Compound; Space group; Theory; Bulk elastic modulus [GPa]; experiment
GaAl6Sb7; R3; r2SCAN; 55; -
AlTa2O6; P4_2/mnm; r2SCAN+rVV10; 263; -
Mg2CdV2O8; Cmce; r2SCAN; 115; -
La4Ni2ZrTiO12; P-1; r2SCAN+U; 162; -
Ge2SeS; R3m; r2SCAN+rVV10; 40; -
Y3C2; P-3m1; r2SCAN+D4; 58; -
ZnAl3ZrN5; R3m; r2SCAN; 202; -
TaNbRe; I4mm; PBEsol; 258; -
Pd2B; Pnnm; r2SCAN; 185; -
CsNaSn2Sb2; P3m1; r2SCAN+rVV10; 26; -
ScIn3S6; P-31c; r2SCAN; 14; -
Fe3Al4Si; P4/mmm; PBEsol; 174; -
HgBe4Te4S; R3m; r2SCAN; 59; -
ZnGeSe3; I-42d; r2SCAN+rVV10; 44; -
U8VMo2Tc; Imm2; r2SCAN+rVV10; 195; -
ordered Cs1.5K0.5ReN3; Aem2; r2SCAN; 28; -
CrB4O6N; P6_3mc; r2SCAN+U; 274; -
Sr3WO6; P2_1/c; r2SCAN+U; 101; -
Y3RhO; Pnma; r2SCAN; 95; -
CsRbSnSiTe4; P21/c; r2SCAN+rVV10; 15; -
Pu2C3-type Th2C3; -; PBEsol; 159; -
SnO2; I-43m; r2SCAN+rVV10; 12; SnO2 (P42/mnm): bulk modulus = 212.3 GPa (single crystal, 298 K, ultrasonic pulse superposition)
Cs5TlSc2(BO3)4; P-1; r2SCAN; 25; -
BaCrTeO6; C2; r2SCAN; 99; -